Relaxed structures from a DFT study of Ge on Bi's site in Bi2Te3 (R-3m)

They can include metastable forms and reference structures, such as a clean host or a free molecule. Learned potentials proposed many of the starting structures, and made any amorphous part.

A periodic cell (Bi19GeTe30, charge -1), relaxed in r2SCAN+rVV10:
50
Lattice="-10.9873 3.8061 0 -2.1975 6.3435 -10.4599 -2.1975 -8.8809 -10.4599" pbc="T T T"
Bi -13.189 -0.017 -18.858
Bi -8.756 0.036 -18.881
Te -10.99 -1.293 -17.128
Te -6.611 -1.302 -17.13
Te -13.197 2.506 -17.136
Te -13.165 -2.478 -14.261
Te -8.765 -2.478 -14.259
Te -4.361 -2.482 -14.276
Te -6.571 1.32 -14.257
Te -13.175 5.126 -14.251
Te -10.926 1.321 -14.239
Te -8.798 5.104 -14.244
Bi -10.983 -3.779 -12.527
Bi -6.574 -3.788 -12.528
Bi -13.156 0.035 -12.523
Bi -8.734 0.008 -12.471
Bi -4.395 0.019 -12.52
Bi -11.028 3.795 -12.467
Bi -6.595 3.84 -12.516
Bi -13.197 7.645 -12.52
Te -2.198 -8.876 -10.46
Te -8.787 -5.073 -10.469
Te -4.388 -5.032 -10.475
Te -10.987 -1.265 -10.469
Te -6.545 -1.305 -10.458
Te -4.403 2.531 -10.455
Te -6.599 6.345 -10.46
Te -2.249 -1.285 -10.439
Te -8.794 2.546 -10.45
Te -10.993 6.349 -10.446
Bi -2.211 -6.314 -8.407
Bi -8.748 -2.559 -8.414
Ge -4.394 -2.548 -8.389
Bi -6.59 1.187 -8.403
Bi -2.236 1.2 -8.402
Bi -11.041 1.255 -8.407
Bi -8.796 5.063 -8.395
Bi -4.4 5.051 -8.399
Te -6.479 -3.773 -6.765
Te -2.351 -3.771 -6.75
Te -4.425 -0.195 -6.732
Te -8.834 -0.056 -6.666
Te -11.023 3.75 -6.654
Te -6.61 3.735 -6.67
Te -2.228 3.741 -6.662
Te -2.178 -1.208 -3.787
Te -8.772 2.587 -3.807
Te -4.373 2.575 -3.805
Bi -6.597 1.272 -2.061
Bi -2.194 1.346 -2.007

A periodic cell (Bi19GeTe30, charge +1), relaxed in r2SCAN+rVV10:
50
Lattice="-10.9873 3.8061 0 -2.1975 6.3435 -10.4599 -2.1975 -8.8809 -10.4599" pbc="T T T"
Bi -13.201 -0.018 -18.888
Bi -8.787 -0.034 -18.868
Te -11.001 -1.295 -17.146
Te -6.626 -1.342 -17.096
Te -13.209 2.51 -17.13
Te -8.865 2.451 -17.008
Te -13.14 -2.502 -14.283
Te -8.756 -2.498 -14.254
Te -4.375 -2.469 -14.304
Te -10.993 1.324 -14.287
Te -13.177 5.167 -14.268
Te -6.599 1.332 -14.229
Bi -13.175 0.061 -12.575
Bi -10.983 -3.793 -12.507
Bi -6.601 -3.735 -12.544
Bi -4.391 0.025 -12.508
Bi -11.034 3.821 -12.521
Bi -6.629 3.842 -12.521
Bi -13.158 7.641 -12.493
Bi -8.771 -0.006 -12.446
Te -8.771 -5.07 -10.462
Te -6.623 -1.27 -10.545
Te -8.82 2.54 -10.454
Te -4.403 2.543 -10.482
Te -13.152 2.565 -10.548
Te -10.959 6.36 -10.469
Te -6.562 6.401 -10.452
Te -2.216 -8.826 -10.444
Te -11.001 -1.27 -10.433
Te -4.385 -4.455 -10.062
Bi -8.815 -2.546 -8.46
Bi -6.652 1.207 -8.491
Bi -2.161 1.198 -8.538
Bi -2.225 -6.382 -8.377
Bi -11.036 1.274 -8.428
Bi -4.394 5.027 -8.402
Bi -8.759 5.072 -8.398
Ge -4.459 -2.969 -7.787
Te -4.419 -0.412 -6.953
Te -8.839 -0.03 -6.695
Te -6.597 3.712 -6.672
Te -2.213 3.706 -6.698
Te -10.998 3.787 -6.697
Te -2.266 -3.856 -6.54
Te -4.353 2.566 -3.887
Te -6.571 -1.187 -3.809
Te -2.176 -1.172 -3.788
Te -8.767 2.593 -3.805
Bi -6.552 1.31 -2.106
Bi -2.192 1.28 -2.14

A periodic cell (Bi19GeTe30, charge +1), relaxed in r2SCAN+rVV10:
50
Lattice="-10.9873 3.8061 0 -2.1975 6.3435 -10.4599 -2.1975 -8.8809 -10.4599" pbc="T T T"
Te -4.387 -2.499 -20.837
Bi -8.787 0.03 -18.867
Bi -13.152 -0.071 -18.822
Te -13.24 2.515 -17.156
Te -10.97 -1.264 -17.058
Te -6.61 -1.289 -17.117
Te -13.169 -2.492 -14.258
Te -8.782 -2.484 -14.315
Te -4.401 -2.474 -14.308
Te -10.976 1.361 -14.311
Te -6.604 1.36 -14.254
Te -13.221 5.147 -14.296
Te -8.75 5.092 -14.201
Bi -6.6 -3.82 -12.583
Bi -13.185 0.047 -12.556
Bi -8.805 -0.01 -12.562
Bi -11.099 3.817 -12.572
Bi -10.961 -3.749 -12.516
Bi -4.468 0 -12.53
Bi -13.12 7.55 -12.489
Bi -6.557 3.831 -12.45
Te -8.793 -5.076 -10.468
Te -4.426 -4.997 -10.484
Te -6.645 -1.281 -10.541
Te -2.266 -1.256 -10.472
Te -11.043 -1.232 -10.494
Te -8.745 2.518 -10.354
Te -4.35 2.515 -10.396
Te -10.915 6.306 -10.381
Te -6.549 6.347 -10.42
Ge -4.637 -2.663 -8.748
Bi -2.241 -6.53 -8.549
Bi -6.728 1.223 -8.515
Bi -8.845 -2.551 -8.445
Bi -2.124 1.177 -8.381
Bi -11.096 1.352 -8.4
Bi -4.412 4.984 -8.325
Bi -8.714 5.114 -8.335
Te -6.549 -3.736 -6.83
Te -2.671 -3.105 -6.677
Te -8.866 -0.035 -6.683
Te -4.023 -0.615 -6.604
Te -6.59 3.672 -6.635
Te -2.198 3.708 -6.616
Te -10.895 3.792 -6.624
Te -4.356 2.508 -3.841
Te -8.74 2.559 -3.752
Te -2.059 -1.202 -3.629
Bi -6.549 1.266 -2.011
Bi -2.192 1.349 -1.995

A periodic cell (Bi37GeTe57, charge +1), relaxed in r2SCAN+rVV10:
95
Lattice="-4.3949 10.1496 -10.4599 -15.3822 3.8061 0 -4.3949 12.687 10.4599" pbc="T T T"
Bi -17.592 12.676 -8.429
Bi -13.225 12.673 -8.422
Bi -8.81 12.662 -8.42
Te -4.402 7.606 -6.739
Te -15.396 11.392 -6.74
Te -11.01 11.409 -6.718
Te -6.6 11.401 -6.719
Te -17.588 15.228 -6.738
Te -13.219 15.223 -6.714
Te -8.801 15.198 -6.71
Te -4.407 10.173 -3.754
Te -11.036 14.003 -3.758
Te -6.615 14.002 -3.762
Te -17.58 17.806 -3.76
Te -13.182 17.844 -3.802
Te -10.988 6.368 -3.723
Te -6.6 6.378 -3.727
Te -17.586 10.159 -3.742
Te -13.169 10.16 -3.725
Te -8.794 10.166 -3.725
Te -15.403 13.968 -3.743
Te -8.785 17.81 -3.729
Bi -4.391 5.08 -2.053
Bi -17.557 12.719 -2.065
Bi -13.159 12.724 -2.064
Bi -19.789 16.533 -2.08
Bi -11.015 16.561 -2.136
Bi -17.572 20.333 -2.066
Bi -13.127 20.344 -2.091
Bi -13.167 5.106 -2.016
Bi -8.778 5.113 -2.018
Bi -15.364 8.921 -2.036
Bi -10.976 8.883 -2.005
Bi -6.615 8.949 -2.049
Bi -8.737 12.706 -2.004
Bi -15.462 16.487 -1.987
Bi -6.582 16.524 -2.046
Bi -8.761 20.343 -2.008
Te -6.642 11.456 -0.094
Te -17.567 15.25 -0.103
Te -0.01 0.028 0.012
Te -10.99 3.827 0.013
Te -6.592 3.863 0.043
Te -2.218 3.872 0.037
Te -13.198 7.634 0.005
Te -8.779 7.638 0.02
Te -15.414 11.416 -0.008
Te -10.978 11.428 0.024
Te -13.205 15.226 0.002
Te -8.813 15.24 -0.018
Te -19.776 19.05 -0.046
Te -10.989 19.041 -0.008
Te -15.396 19.05 -0.023
Te -21.987 22.853 -0.011
Te -17.582 22.857 -0.004
Te -13.203 22.853 0.02
Te -4.415 8.18 0.382
Bi -6.688 13.911 1.874
Bi -15.394 14.002 1.93
Bi -17.533 17.725 1.877
Bi -11.017 6.362 2.025
Bi -13.227 10.166 2.014
Bi -8.819 10.187 1.981
Bi -11.038 13.969 2.034
Bi -13.182 17.775 2.019
Bi -8.8 17.76 2.029
Bi -19.812 21.524 2.028
Bi -11.018 21.554 2.023
Bi -15.415 6.343 2.053
Bi -6.625 6.303 2.075
Bi -17.607 10.132 2.055
Bi -15.418 21.569 2.052
Ge -4.413 9.673 2.603
Te -19.804 16.018 3.304
Te -15.394 8.893 3.745
Te -10.986 8.925 3.699
Te -13.239 12.715 3.702
Te -8.798 12.726 3.7
Te -6.594 16.429 3.692
Te -15.391 16.498 3.676
Te -11.001 16.509 3.727
Te -17.612 20.229 3.691
Te -13.199 20.291 3.732
Te -17.597 12.676 3.803
Te -6.586 8.859 3.854
Te -15.395 11.476 6.717
Te -10.973 11.499 6.725
Te -6.569 11.53 6.737
Te -17.584 15.276 6.74
Te -19.781 19.034 6.74
Te -13.182 15.265 6.75
Te -8.793 15.316 6.779
Bi -15.38 14.006 8.436
Bi -11.013 13.971 8.487
Bi -6.551 14 8.495

A periodic cell (Bi37GeTe57, charge -1), relaxed in r2SCAN+rVV10:
95
Lattice="-4.3949 10.1496 -10.4599 -15.3822 3.8061 0 -4.3949 12.687 10.4599" pbc="T T T"
Te -4.396 10.152 -10.454
Bi -17.584 12.686 -8.421
Bi -13.185 12.701 -8.415
Bi -8.794 12.689 -8.426
Te -4.397 7.605 -6.704
Te -15.383 11.417 -6.702
Te -10.991 11.421 -6.705
Te -6.597 11.424 -6.704
Te -17.577 15.232 -6.706
Te -8.789 15.239 -6.708
Te -13.163 15.251 -6.71
Te -10.984 6.34 -3.764
Te -6.584 6.337 -3.762
Te -17.575 10.147 -3.764
Te -13.179 10.147 -3.768
Te -4.385 10.148 -3.773
Te -8.784 10.154 -3.761
Te -10.964 13.948 -3.752
Te -15.372 13.961 -3.765
Te -6.59 13.956 -3.758
Te -17.571 17.765 -3.761
Te -13.184 17.756 -3.755
Te -8.789 17.762 -3.758
Bi -15.377 8.878 -2.051
Bi -13.16 12.692 -2.051
Bi -13.184 5.077 -2.042
Bi -8.779 5.079 -2.045
Bi -4.386 5.138 -1.988
Bi -10.976 8.886 -2.048
Bi -6.576 8.886 -2.045
Bi -17.564 12.693 -2.047
Bi -8.734 12.661 -1.987
Bi -19.766 16.491 -2.045
Bi -15.416 16.47 -2.001
Bi -10.995 16.478 -2.047
Bi -6.598 16.492 -2.043
Bi -17.579 20.305 -2.049
Bi -13.19 20.278 -2.045
Bi -8.796 20.3 -2.041
Te -10.986 3.807 0
Te -6.594 3.811 -0.002
Te -2.196 3.81 0
Te -13.184 7.612 -0.005
Te -8.784 7.613 -0.013
Te -4.39 7.655 -0.012
Te -15.377 11.414 -0.011
Te -10.982 11.412 -0.005
Te -6.551 11.393 -0.01
Te -17.607 15.203 -0.01
Te -13.186 15.218 -0.001
Te -8.791 15.216 0.007
Te -19.779 19.026 -0.004
Te -15.39 19.03 0.002
Te -10.985 19.027 0.009
Te -21.976 22.834 0.004
Te -17.581 22.838 0.005
Te -13.19 22.835 0.008
Bi -15.387 6.358 2.043
Bi -10.974 6.351 2.044
Bi -6.555 6.4 2.034
Bi -13.181 10.148 2.047
Bi -8.728 10.148 2.036
Bi -17.609 10.203 2.031
Bi -15.451 13.946 2.033
Bi -11.001 13.938 2.042
Bi -6.573 13.894 2.033
Bi -17.621 17.696 2.033
Bi -13.2 17.749 2.035
Bi -8.786 17.737 2.044
Bi -19.782 21.554 2.044
Bi -15.403 21.553 2.044
Bi -10.994 21.56 2.038
Ge -4.401 10.147 2.075
Te -6.461 8.957 3.684
Te -17.714 12.761 3.683
Te -19.784 16.334 3.682
Te -15.397 8.905 3.751
Te -10.963 8.889 3.75
Te -13.212 12.686 3.752
Te -8.786 12.676 3.756
Te -15.398 16.481 3.753
Te -10.994 16.481 3.757
Te -6.587 16.46 3.754
Te -17.595 20.269 3.752
Te -13.194 20.292 3.759
Te -15.391 11.423 6.696
Te -10.983 11.416 6.702
Te -6.594 11.414 6.706
Te -17.579 15.221 6.704
Te -13.182 15.219 6.703
Te -8.788 15.238 6.714
Te -19.778 19.015 6.694
Bi -15.38 13.957 8.422
Bi -10.969 13.97 8.421
Bi -6.604 13.966 8.417

A periodic cell (Bi37GeTe57, charge +1), relaxed in r2SCAN+rVV10:
95
Lattice="-4.3949 10.1496 -10.4599 -15.3822 3.8061 0 -4.3949 12.687 10.4599" pbc="T T T"
Bi -17.581 12.687 -8.405
Bi -13.209 12.686 -8.41
Bi -8.801 12.677 -8.405
Te -4.404 7.617 -6.7
Te -15.395 11.407 -6.698
Te -11.009 11.421 -6.686
Te -6.6 11.422 -6.691
Te -17.587 15.245 -6.698
Te -13.222 15.239 -6.682
Te -8.809 15.217 -6.673
Te -10.988 6.356 -3.757
Te -6.601 6.365 -3.757
Te -13.176 10.149 -3.768
Te -17.579 10.152 -3.778
Te -8.795 10.157 -3.759
Te -4.405 10.159 -3.792
Te -15.409 13.957 -3.774
Te -11.036 13.987 -3.794
Te -6.615 13.982 -3.788
Te -17.579 17.794 -3.797
Te -13.161 17.847 -3.826
Te -8.783 17.784 -3.758
Bi -4.398 5.083 -2.068
Bi -15.374 8.902 -2.056
Bi -6.625 8.938 -2.067
Bi -17.569 12.717 -2.079
Bi -13.179 12.714 -2.082
Bi -19.796 16.521 -2.097
Bi -11.023 16.54 -2.142
Bi -6.592 16.511 -2.052
Bi -17.582 20.323 -2.076
Bi -13.145 20.343 -2.095
Bi -13.179 5.101 -2.03
Bi -8.792 5.1 -2.033
Bi -10.991 8.879 -2.023
Bi -8.753 12.696 -2.012
Bi -15.454 16.495 -2.019
Bi -8.771 20.329 -2.021
Te -6.629 11.46 -0.091
Te -17.549 15.259 -0.114
Te -0.011 0.023 0.011
Te -10.992 3.826 0.015
Te -6.589 3.868 0.038
Te -2.218 3.865 0.031
Te -13.199 7.638 0.006
Te -8.784 7.636 0.012
Te -15.41 11.414 -0.009
Te -10.983 11.431 0.022
Te -13.213 15.23 0
Te -8.809 15.24 -0.008
Te -19.773 19.048 -0.044
Te -15.396 19.047 -0.021
Te -10.992 19.044 -0.009
Te -21.984 22.855 -0.007
Te -17.586 22.857 -0.005
Te -13.206 22.852 0.023
Te -4.409 8.143 0.367
Bi -6.669 13.92 1.894
Bi -17.534 17.722 1.899
Bi -11.003 6.371 2.039
Bi -13.211 10.175 2.034
Bi -8.806 10.193 1.987
Bi -15.391 14.004 1.952
Bi -11.026 13.982 2.047
Bi -13.174 17.787 2.035
Bi -8.791 17.772 2.043
Bi -19.798 21.534 2.046
Bi -11.004 21.564 2.04
Bi -6.618 6.318 2.092
Bi -15.4 6.354 2.063
Bi -17.592 10.137 2.068
Bi -15.412 21.573 2.065
Ge -4.42 9.693 2.594
Te -19.787 16.045 3.367
Te -10.979 8.935 3.74
Te -13.239 12.73 3.74
Te -8.801 12.729 3.725
Te -6.593 16.445 3.724
Te -15.392 16.512 3.709
Te -17.617 20.234 3.73
Te -15.393 8.904 3.776
Te -17.612 12.683 3.832
Te -10.999 16.524 3.762
Te -13.201 20.308 3.765
Te -6.591 8.874 3.866
Te -15.401 11.46 6.684
Te -10.977 11.487 6.69
Te -6.57 11.503 6.711
Te -17.586 15.266 6.709
Te -13.185 15.253 6.713
Te -19.784 19.011 6.702
Te -8.794 15.303 6.751
Bi -15.39 13.995 8.419
Bi -11.019 13.97 8.466
Bi -6.567 13.986 8.474

A periodic cell (Bi19GeTe30, charge +1), relaxed in HSE06 with forces of up to 0.11 eV/Å left:
50
Lattice="-10.9873 3.8061 0 -2.1975 6.3435 -10.4599 -2.1975 -8.8809 -10.4599" pbc="T T T"
Bi -13.205 -0.023 -18.89
Bi -8.787 -0.048 -18.867
Te -11.004 -1.297 -17.178
Te -13.21 2.504 -17.157
Te -6.621 -1.35 -17.12
Te -8.854 2.443 -17.034
Te -13.149 -2.5 -14.251
Te -4.378 -2.462 -14.272
Te -10.994 1.335 -14.262
Te -8.753 -2.493 -14.227
Te -6.597 1.346 -14.21
Te -13.178 5.172 -14.231
Bi -13.167 0.077 -12.578
Bi -10.984 -3.79 -12.504
Bi -6.61 -3.716 -12.54
Bi -4.396 0.031 -12.503
Bi -11.043 3.82 -12.516
Bi -6.629 3.844 -12.519
Bi -13.153 7.64 -12.487
Bi -8.763 -0.002 -12.445
Te -6.632 -1.267 -10.552
Te -8.772 -5.071 -10.458
Te -8.817 2.537 -10.453
Te -4.403 2.543 -10.48
Te -13.145 2.573 -10.549
Te -10.964 6.357 -10.467
Te -2.213 -8.829 -10.442
Te -10.996 -1.269 -10.432
Te -6.567 6.399 -10.45
Te -4.386 -4.43 -10.04
Bi -2.15 1.202 -8.552
Bi -8.818 -2.546 -8.464
Bi -6.665 1.202 -8.508
Bi -2.221 -6.394 -8.38
Bi -11.031 1.278 -8.436
Bi -4.392 5.021 -8.401
Bi -8.757 5.068 -8.401
Ge -4.458 -2.977 -7.785
Te -4.422 -0.422 -7.014
Te -8.842 -0.029 -6.726
Te -6.599 3.704 -6.709
Te -2.212 3.702 -6.723
Te -10.995 3.792 -6.732
Te -2.267 -3.861 -6.566
Te -6.571 -1.199 -3.776
Te -2.168 -1.185 -3.751
Te -8.768 2.596 -3.775
Te -4.351 2.586 -3.837
Bi -6.553 1.305 -2.107
Bi -2.195 1.259 -2.145

A periodic cell (Bi19GeTe30, charge -1), relaxed in HSE06:
50
Lattice="-10.9873 3.8061 0 -2.1975 6.3435 -10.4599 -2.1975 -8.8809 -10.4599" pbc="T T T"
Bi -13.188 -0.018 -18.867
Bi -8.754 0.035 -18.891
Te -10.987 -1.286 -17.157
Te -6.608 -1.296 -17.158
Te -13.193 2.514 -17.167
Te -13.167 -2.487 -14.233
Te -8.768 -2.484 -14.231
Te -4.366 -2.489 -14.245
Te -10.93 1.313 -14.212
Te -6.575 1.313 -14.228
Te -13.177 5.117 -14.223
Te -8.8 5.099 -14.215
Bi -10.983 -3.78 -12.519
Bi -6.577 -3.788 -12.518
Bi -13.158 0.034 -12.515
Bi -8.736 0.009 -12.462
Bi -4.396 0.02 -12.511
Bi -11.029 3.795 -12.459
Bi -6.598 3.84 -12.507
Bi -13.198 7.645 -12.511
Te -2.198 -8.876 -10.46
Te -8.788 -5.073 -10.468
Te -4.388 -5.03 -10.474
Te -10.987 -1.267 -10.47
Te -6.544 -1.305 -10.459
Te -4.403 2.533 -10.455
Te -6.598 6.346 -10.461
Te -2.249 -1.285 -10.439
Te -8.795 2.545 -10.449
Te -10.993 6.347 -10.446
Bi -2.211 -6.313 -8.415
Bi -8.745 -2.559 -8.423
Ge -4.394 -2.547 -8.397
Bi -6.587 1.186 -8.413
Bi -2.235 1.201 -8.411
Bi -11.04 1.254 -8.417
Bi -8.794 5.062 -8.405
Bi -4.399 5.051 -8.407
Te -6.477 -3.768 -6.794
Te -2.349 -3.763 -6.778
Te -4.421 -0.188 -6.76
Te -8.83 -0.05 -6.695
Te -6.608 3.74 -6.698
Te -2.226 3.75 -6.69
Te -11.019 3.757 -6.684
Te -2.182 -1.215 -3.756
Te -8.775 2.579 -3.779
Te -4.377 2.568 -3.776
Bi -6.599 1.273 -2.052
Bi -2.195 1.347 -1.998

A periodic cell (Bi19GeTe30, net moment 1 μB), relaxed in HSE06 with forces of up to 0.11 eV/Å left:
50
Lattice="-10.9873 3.8061 0 -2.1975 6.3435 -10.4599 -2.1975 -8.8809 -10.4599" pbc="T T T"
Bi -13.175 -0.004 -18.857
Bi -8.747 0.039 -18.883
Te -13.181 2.529 -17.153
Te -10.975 -1.274 -17.147
Te -6.6 -1.285 -17.142
Te -4.376 -2.485 -14.255
Te -13.177 -2.488 -14.233
Te -8.777 -2.483 -14.234
Te -10.953 1.314 -14.212
Te -6.588 1.32 -14.227
Te -13.192 5.125 -14.224
Te -8.816 5.104 -14.218
Bi -10.992 -3.776 -12.514
Bi -6.592 -3.773 -12.517
Bi -13.173 0.036 -12.517
Bi -8.758 0.014 -12.462
Bi -4.41 0.02 -12.509
Bi -11.043 3.798 -12.463
Bi -6.611 3.847 -12.514
Bi -13.204 7.641 -12.511
Te -8.79 -5.063 -10.462
Te -4.394 -4.999 -10.451
Te -10.986 -1.258 -10.465
Te -6.544 -1.301 -10.462
Te -4.407 2.544 -10.456
Te -6.594 6.358 -10.453
Te -2.202 -8.86 -10.449
Te -2.25 -1.276 -10.439
Te -8.794 2.549 -10.446
Te -10.994 6.357 -10.44
Bi -2.199 -6.32 -8.405
Ge -4.374 -2.574 -8.369
Bi -8.738 -2.543 -8.421
Bi -6.585 1.207 -8.406
Bi -2.217 1.208 -8.411
Bi -11.025 1.267 -8.412
Bi -8.782 5.077 -8.398
Bi -4.389 5.058 -8.399
Te -6.462 -3.752 -6.788
Te -2.342 -3.743 -6.769
Te -4.411 -0.197 -6.767
Te -8.82 -0.031 -6.686
Te -6.599 3.749 -6.684
Te -11.003 3.777 -6.681
Te -2.215 3.757 -6.684
Te -2.189 -1.207 -3.756
Te -8.785 2.582 -3.777
Te -4.382 2.566 -3.782
Bi -6.608 1.283 -2.056
Bi -2.203 1.344 -2.006

A periodic cell (Bi19GeTe30, charge +1), relaxed in DD-RSH-CAM:
50
Lattice="-10.9873 3.8061 0 -2.1975 6.3435 -10.4599 -2.1975 -8.8809 -10.4599" pbc="T T T"
Bi -13.205 -0.022 -18.88
Bi -8.788 -0.045 -18.859
Te -11.008 -1.3 -17.151
Te -6.624 -1.352 -17.092
Te -13.212 2.501 -17.129
Te -8.864 2.435 -17.01
Te -13.144 -2.5 -14.284
Te -8.747 -2.489 -14.252
Te -4.376 -2.461 -14.304
Te -10.99 1.337 -14.288
Te -13.175 5.174 -14.26
Te -6.597 1.346 -14.234
Bi -6.605 -3.724 -12.551
Bi -13.168 0.069 -12.587
Bi -10.982 -3.789 -12.515
Bi -8.766 -0.001 -12.453
Bi -4.394 0.03 -12.515
Bi -11.039 3.821 -12.524
Bi -6.628 3.845 -12.529
Bi -13.152 7.64 -12.497
Te -6.626 -1.273 -10.551
Te -8.773 -5.071 -10.459
Te -8.817 2.54 -10.453
Te -4.404 2.544 -10.481
Te -13.15 2.569 -10.548
Te -10.961 6.358 -10.467
Te -6.565 6.399 -10.451
Te -2.215 -8.829 -10.444
Te -10.998 -1.269 -10.433
Te -4.388 -4.437 -10.047
Bi -8.817 -2.547 -8.452
Bi -6.662 1.202 -8.495
Bi -2.155 1.202 -8.539
Bi -2.223 -6.39 -8.371
Bi -11.033 1.276 -8.423
Bi -4.394 5.022 -8.391
Bi -8.758 5.07 -8.391
Ge -4.46 -2.973 -7.776
Te -4.422 -0.414 -6.978
Te -8.841 -0.033 -6.697
Te -6.601 3.701 -6.679
Te -2.214 3.699 -6.695
Te -10.998 3.79 -6.703
Te -2.266 -3.862 -6.538
Te -4.349 2.585 -3.874
Te -6.574 -1.195 -3.802
Te -2.165 -1.181 -3.776
Te -8.766 2.6 -3.804
Bi -2.193 1.269 -2.152
Bi -6.552 1.308 -2.117

A periodic cell (Bi19GeTe30, charge -1), relaxed in DD-RSH-CAM:
50
Lattice="-10.9873 3.8061 0 -2.1975 6.3435 -10.4599 -2.1975 -8.8809 -10.4599" pbc="T T T"
Bi -13.189 -0.017 -18.858
Bi -8.756 0.036 -18.881
Te -10.99 -1.293 -17.128
Te -6.611 -1.302 -17.13
Te -13.197 2.506 -17.136
Te -13.165 -2.478 -14.261
Te -8.765 -2.478 -14.259
Te -4.361 -2.482 -14.276
Te -6.571 1.32 -14.257
Te -13.175 5.126 -14.251
Te -10.926 1.321 -14.239
Te -8.798 5.104 -14.244
Bi -10.983 -3.779 -12.527
Bi -6.574 -3.788 -12.528
Bi -13.156 0.035 -12.523
Bi -8.734 0.008 -12.471
Bi -4.395 0.019 -12.52
Bi -11.028 3.795 -12.467
Bi -6.595 3.84 -12.516
Bi -13.197 7.645 -12.52
Te -2.198 -8.876 -10.46
Te -8.787 -5.073 -10.469
Te -4.388 -5.032 -10.475
Te -10.987 -1.265 -10.469
Te -6.545 -1.305 -10.458
Te -4.403 2.531 -10.455
Te -6.599 6.345 -10.46
Te -2.249 -1.285 -10.439
Te -8.794 2.546 -10.45
Te -10.993 6.349 -10.446
Bi -2.211 -6.314 -8.407
Bi -8.748 -2.559 -8.414
Ge -4.394 -2.548 -8.389
Bi -6.59 1.187 -8.403
Bi -2.236 1.2 -8.402
Bi -11.041 1.255 -8.407
Bi -8.796 5.063 -8.395
Bi -4.4 5.051 -8.399
Te -6.479 -3.773 -6.765
Te -2.351 -3.771 -6.75
Te -4.425 -0.195 -6.732
Te -8.834 -0.056 -6.666
Te -11.023 3.75 -6.654
Te -6.61 3.735 -6.67
Te -2.228 3.741 -6.662
Te -2.178 -1.208 -3.787
Te -8.772 2.587 -3.807
Te -4.373 2.575 -3.805
Bi -6.597 1.272 -2.061
Bi -2.194 1.346 -2.007

A periodic cell (Bi19GeTe30, net moment 1 μB), relaxed in DD-RSH-CAM:
50
Lattice="-10.9873 3.8061 0 -2.1975 6.3435 -10.4599 -2.1975 -8.8809 -10.4599" pbc="T T T"
Bi -8.749 0.04 -18.874
Bi -13.176 -0.002 -18.848
Te -10.979 -1.28 -17.118
Te -6.604 -1.292 -17.114
Te -13.185 2.522 -17.122
Te -13.175 -2.479 -14.261
Te -8.775 -2.477 -14.263
Te -4.371 -2.478 -14.285
Te -6.585 1.326 -14.256
Te -13.19 5.133 -14.252
Te -10.949 1.321 -14.24
Te -8.813 5.109 -14.246
Bi -10.992 -3.775 -12.522
Bi -6.589 -3.773 -12.526
Bi -13.172 0.036 -12.525
Bi -8.756 0.013 -12.472
Bi -4.409 0.019 -12.518
Bi -11.043 3.798 -12.471
Bi -6.608 3.847 -12.524
Bi -13.203 7.641 -12.519
Te -8.789 -5.063 -10.463
Te -4.393 -5.001 -10.451
Te -10.987 -1.255 -10.464
Te -6.545 -1.302 -10.461
Te -4.406 2.542 -10.456
Te -6.596 6.357 -10.451
Te -2.202 -8.86 -10.449
Te -2.25 -1.276 -10.439
Te -8.793 2.55 -10.447
Te -10.995 6.359 -10.44
Bi -2.2 -6.32 -8.397
Ge -4.375 -2.575 -8.361
Bi -8.74 -2.543 -8.411
Bi -6.587 1.208 -8.397
Bi -2.218 1.207 -8.402
Bi -11.026 1.268 -8.403
Bi -8.785 5.077 -8.388
Bi -4.389 5.058 -8.39
Te -6.465 -3.757 -6.759
Te -2.345 -3.752 -6.741
Te -4.415 -0.204 -6.739
Te -8.824 -0.038 -6.657
Te -6.601 3.744 -6.656
Te -2.217 3.749 -6.656
Te -11.007 3.77 -6.651
Te -2.184 -1.2 -3.786
Te -8.781 2.589 -3.805
Te -4.378 2.573 -3.811
Bi -6.606 1.281 -2.065
Bi -2.202 1.342 -2.016
